compound  symmetry  case  observed  theory  result
Al3Hf8Ge  P422  -  -  DFT (PBEsol)  a-axis length 6.685 Å; lattice constant c 5.227 Å
wurtzite indium nitride  P6_3mc  -  a = 3.54 Å (wurtzite, 298 K)  DFT (PBE)  a-axis length 3.573 Å; lattice constant c 5.777 Å
Si3Ge  Cc  -  -  DFT (PBEsol)  a-axis length 9.446 Å; unit-cell edge length b 6.690 Å; lattice constant c 6.687 Å; calculated density 3.482 g/cm^3; mean nearest-neighbour distance 2.363 Å; conventional unit cell angle β 134.9 deg
Ni2Fe  I4/mmm  -  Ni2Fe (awaruite, Pm-3m): density = 8.1 g/cm³ (natural mineral, specific gravity, minor Co, S and SiO2)  DFT (PBE)  a-axis length 2.515 Å; lattice constant c 10.59 Å; calculated density 8.585 g/cm^3; mean nearest-neighbour distance 2.503 Å; shortest nearest-neighbor distance 2.503 Å
indium (In)  Fm-3m  -  In (face-centred tetragonal, I4/mmm): density = 7.3 g/cm³ (293.2 K)  DFT (PBEsol)  a-axis length 4.683 Å; calculated density 7.424 g/cm^3; mean nearest-neighbour distance 3.312 Å; avg. distance from In to its 12 NNs 3.312 Å
AlGa5P3As3  P1  Si incorporated on the As sublattice (next to 4 Ga), 1/9 substitution  -  DFT (PBEsol)  a-axis length 3.925 Å; unit-cell edge length b 7.858 Å; lattice constant c 8.774 Å; average distance from the impurity site to the 4 nearest atoms 2.368 Å; relative change in volume per atom -0.212 %
In2GaAlSb4  P-4m2  Mg substituting for Ga, 1 in 4  -  r2SCAN meta-GGA  a-axis length 4.500 Å; lattice constant c 12.82 Å; average distance from the impurity site to the 4 nearest atoms 2.778 Å; relative change in volume per atom 1.101 %
ScInN2  -  (11-20) film, about 7 Å thick  -  DFT (PBE)  a-axis length 5.552 Å; unit-cell edge length b 6.168 Å; mean nearest-neighbour distance 2.069 Å; out-of-plane distance between the outermost atoms 5.453 Å
W4SeTe7  P3m1  Fe incorporated on the W sublattice (site 2 of 4), 1/12 substitution  -  rev-vdW-DF2  a-axis length 3.519 Å; lattice constant c 27.70 Å; average distance from the impurity site to the 6 nearest atoms 2.569 Å; relative change in volume per atom -0.247 %
diamond-cubic Ge  Fd-3m  B substituting for Ge, 1 in 32  -  r2SCAN meta-GGA  a-axis length 5.617 Å; average distance from the impurity site to the 4 nearest atoms 2.138 Å; relative change in volume per atom -3.067 %
Al2InScN4  Imma  -  -  DFT (PBEsol)  a-axis length 6.093 Å; unit-cell edge length b 6.145 Å; lattice constant c 8.623 Å; calculated density 5.551 g/cm^3; mean nearest-neighbour distance 2.110 Å; shortest nearest-neighbor distance 2.067 Å
PbSiGe2  P-4m2  Sb incorporated on the Si sublattice, 1/8 substitution  -  DFT (PBEsol)  a-axis length 4.192 Å; lattice constant c 6.036 Å; average distance from the impurity site to the 4 nearest atoms 2.707 Å; relative change in volume per atom 2.595 %
Al3Sb2As  P3m1  Hg substituting for Al (next to 1 As and 3 Sb), 1 in 12  -  DFT (PBE)  a-axis length 4.281 Å; lattice constant c 10.64 Å; average distance from the impurity site to the 4 nearest atoms 2.756 Å; relative change in volume per atom 1.085 %
inverse perovskite PbBa3O  -  -  a = 5.459 Å (diffraction)  DFT (PBE)  a-axis length 5.553 Å; calculated density 6.160 g/cm^3; mean nearest-neighbour distance 3.006 Å; avg. distance from Ba to its 2 NNs 2.776 Å
InSc2N3  I4/mmm  -  -  DFT (PBE)  a-axis length 3.230 Å; lattice constant c 13.82 Å
Sn4Se7S  P3m1  Sb incorporated on the Se sublattice (site 3 of 3), 1/21 substitution  -  r2SCAN+D3(BJ)  a-axis length 7.678 Å; lattice constant c 6.048 Å; average distance from the impurity site to the 3 nearest atoms 2.900 Å; relative change in volume per atom -0.499 %
tantalum carbide (TaC)  -  slab cut parallel to the (001) plane, thickness: approx. 11 Å  -  DFT (PBE)  a-axis length 3.164 Å; mean nearest-neighbour distance 2.187 Å; out-of-plane distance between the outermost atoms 9.096 Å
Na2ClBr  R-3m  -  -  DFT-LDA  a-axis length 3.978 Å; lattice constant c 19.50 Å; calculated density 3.008 g/cm^3; mean nearest-neighbour distance 2.789 Å; shortest nearest-neighbor distance 2.763 Å
SbPbBiO6  P312  -  -  r2SCAN meta-GGA  a-axis length 5.473 Å; lattice constant c 5.345 Å
Os3LuB2  P6/mmm  -  a = 5.455, c = 3.064 Å (diffraction)  r2SCAN meta-GGA  a-axis length 5.490 Å; lattice constant c 3.012 Å
strontium digallide (SrGa2)  P6/mmm  -  a = 4.345 Å (AlB2 type)  r2SCAN meta-GGA  a-axis length 4.305 Å; lattice constant c 4.804 Å
manganese phosphide (MnP)  Pnma  -  a = 5.251, b = 3.167, c = 5.91 Å (single crystal, 298 K, single-crystal X-ray diffraction, on the paper's own axes), density = 5.776 g/cm³ (X-ray)  DFT (PBEsol)  a-axis length 5.144 Å; unit-cell edge length b 3.073 Å; lattice constant c 5.797 Å; calculated density 6.228 g/cm^3; mean nearest-neighbour distance 2.242 Å; shortest nearest-neighbor distance 2.242 Å
Si4Ge3Sn  R3m  -  -  DFT (PBE)  a-axis length 4.051 Å; lattice constant c 39.65 Å
Zn2STe  R3m  Se incorporated on the S sublattice, 1/7 substitution  -  DFT (PBE)  a-axis length 4.125 Å; lattice constant c 20.21 Å; average distance from the impurity site to the 4 nearest atoms 2.536 Å; relative change in volume per atom 0.983 %